DFT results

We ran DFT-r2SCAN on Na8Ir(HF2)F10 (space group C2/m) and found that its cell volume per atom is 12.9 Å³ per atom.
As measured, CsPbCl3 (Pm-3m) has a volume of 35.22 Å³/atom (diffraction). When cubic cesium lead chloride is calculated with DFT-r2SCAN, the cell volume per atom is 36.6 Å³ per atom.
We ran HSE06+D3 on NaCdSb (space group Pnma) and found that its cell volume per atom is 25.0 Å³ per atom.
Measurements on BaCINO (Pnma) find a volume of 23.53 Å³/atom (298 K, diffraction). We ran r2SCAN+rVV10 on orthorhombic BaCINO (space group Pnma, orthorhombic) and found that its cell volume per atom is 23.2 Å³ per atom.
When La2MgSi2 (space group P4/mbm) is calculated with r2SCAN+rVV10, the cell volume per atom is 25.3 Å³ per atom.
Experiment gives Ir3Nb (Pm-3m) a volume of 14.72 Å³/atom (diffraction). We ran DFT-r2SCAN on Cu3Au-type Ir<sub>3</sub>Nb and found that its cell volume per atom is 14.8 Å³ per atom.
We ran DFT-r2SCAN on Sm3BiO7 (space group Amm2) and found that its cell volume per atom is 14.5 Å³ per atom.
When rhombohedral AlInSSe<sub>2</sub> (space group R3m, rhombohedral) is calculated with DFT-r2SCAN, the cell volume per atom is 24.7 Å³ per atom.